K9BiP4S16 (P21212): theory against experiment

Volume: calculated: r²SCAN+rVV10 25.76 Å³/atom | experiment: 26.44 Å³/atom (273 K, diffraction)